Formula & Symmetry & Case & Functional & Remark & Result & measured \\
\hline
CdPbS2 & R-3m & - & DFT (PBEsol) & - & density ρ 7.058 g/cm3; average nearest-neighbour interatomic distance 2.780 Å; unit cell dimension a 4.000 Å; lattice parameter c 19.55 Å; average distance from the S site to its 6 nearest neighbors 2.830 Å & - \\
CoAgCu2 & C2/m & - & MACE-MPA-0 (machine-learned potential) & without LO-TO splitting & highest-frequency Γ mode without LO–TO splitting 219 cm⁻¹ & - \\
CoMnOS & Cm & - & TPSS & - & largest on-site spin moment 3.757 Bohr magnetons & - \\
SnHgK2Cl6 & P4/mmm & - & MACE-MPA-0 (machine-learned potential) & - & lowest zone-center optical phonon frequency (negative if imaginary) -48.96 cm⁻¹ & - \\
AlB2-type hafnium diboride & - & +1.6% biaxial strain in the (0001) plane & DFT (LDA) & without LO-TO splitting & highest-frequency Γ mode without LO–TO splitting 785 cm⁻¹ & - \\
AlIr2Ti & P4/mmm & on the lattice of TiCo2Al & DFT (PBEsol) & - & calculated bandgap energy 0.00 eV & - \\
ReMoS2Se2 & - & 2D form, +1.5% biaxial strain in its plane & DFT (r2SCAN) & doubtful & electron work function 4.17 eV & - \\
ScNb2AsS4 & P-3m1 & - & DFT (PBE) & - & density ρ 4.556 g/cm3; average nearest-neighbour interatomic distance 2.497 Å; unit cell dimension a 3.326 Å; lattice parameter c 16.50 Å; average distance from the Sc site to its 2 nearest neighbors 2.543 Å & - \\
Cu2Co & P-3m1 & - & DFT (PBE) & - & average DOS within approximately ±0.2 eV of the Fermi level 0.760 states/eV per atom; average band velocity magnitude at EF 4.017 10⁵ m/s; spin polarisation of the electronic states near the Fermi level -55.70 %; largest on-site spin moment 1.567 Bohr magnetons & - \\
NiCo3Fe & Cm & -2.25% biaxial strain in the (001) plane & PET-OMat-S (machine-learned potential) & - & cell volume per atom 10.7 Å^3/atom & - \\
ZrAl2SrO6 & I-42m & - & PBE+U & - & harmonic mean of the directional hole effective masses 0.988 m0 & - \\
monoclinic H2CdO2 & - & +1% uniaxial strain along [100] & DFT (LDA) & - & cell volume per atom 9.4 Å^3/atom & unstrained H2CdO2 (Cm): volume = 9.85 Å³/atom (diffraction) \\
NiCo3Si8 & Cmmm & +1.6% biaxial strain in the (001) plane, other dimensions held & DFT (PBEsol) & - & average DOS within approximately ±0.4 eV of the Fermi level 0.273 states/eV per atom; energy relative to the unstrained structure 8.430 meV/atom; ⟨σ∥⟩ (tension positive) 6.498 GPa & - \\
TaBi2PO8 & Cm & - & DFT (PBE) & - & E_f -1.82 eV atom⁻¹ & - \\
Zr2PtSe6 & - & sheet & hybrid DFT (HSE06) & - & IP 5.63 eV & - \\
Al3InP4 & P-43m & +1% biaxial strain in the (001) plane, other dimensions held & DFT (PBEsol) & - & lowest zone-center optical phonon frequency (negative if imaginary) 94.35 cm⁻¹ & - \\
TiMo2AlCo8 & P3m1 & - & DFT (PBEsol) & - & density ρ 8.741 g/cm3; average nearest-neighbour interatomic distance 2.409 Å; unit cell dimension a 4.643 Å; lattice parameter c 7.511 Å; average distance from the Mo site to its 16 nearest neighbors 2.737 Å & - \\
ordered Ga0.75Al0.25As & Cm & +4.5% uniaxial strain along [001] & GFN1-xTB (tight binding) & - & energy relative to the unstrained structure 9.435 meV/atom; uniaxial stress (+ tensile, − compressive) 2.965 GPa & - \\
Fe (elemental iron) & Fm-3m & - & DFT (PBEsol) & doubtful & calculated bandgap energy 0.00 eV & Fe (Im-3m): band gap = 0 eV (a metal, no gap) \\
sinoite (disilicon dinitride oxide) & - & at 5 GPa & HSE06@PBE & - & calculated minimum direct energy gap 6.746 eV & - \\
GeSi2O6 & C222 & - & HSE06@PBE & - & calculated bandgap energy 6.57 eV & - \\
In3Ni2 & P-3m1 & +2% biaxial strain in the (0001) plane, other dimensions held & DFT (PBE) & - & average DOS within approximately ±0.2 eV of the Fermi level 0.381 states/eV per atom; ⟨σ∥⟩ (tension positive) 3.798 GPa & - \\
ZrSr2GeO6 & Fm-3m & - & MACE-MPA-0 (machine-learned potential) & - & cell volume per atom 12.9 Å^3/atom & - \\
Pb2Ru2Th & I4/mmm & - & DFT (PBEsol) & - & lowest zone-center optical phonon frequency (negative if imaginary) -27.88 cm⁻¹ & - \\